DFT results

| crystal | symmetry | case | functional | cell volume per atom [Å^3/atom] | experiment |
|---|---|---|---|---|---|
| Fe3CoPt2Ni2 | Pmmm | -1.5% uniaxial strain along [100] | EAM (force field) | 11.7 | - |
| Mo | - | - | r2SCAN-L | 15.8 | volume 15.59 Å³/atom (diffraction) |
| Zr4Mg5 | I4/mmm, #139 | +2% (110) biaxial strain | r2SCAN+D3(BJ) | 22.7 | - |
| ordered Mo0.5W2.5Ir2Ni | Cm, #8 | -1.2% (001) biaxial strain | r2SCAN | 14.3 | - |
| Pt5S8Se2 | P-3m1 | +2% uniaxial strain along [1-100] | rev-vdW-DF2 | 18.6 | - |
| Ir2Nb | Fd-3m, #227 | - | PET-OMat-S (machine-learned potential) | 16.3 | - |
| ordered Cs0.25K0.25Na0.5MgAs | I4mm, #107 | - | HSE06 | 27.5 | - |
| Nb9S8 | P1, #1 | - | PBEsol | 17.6 | - |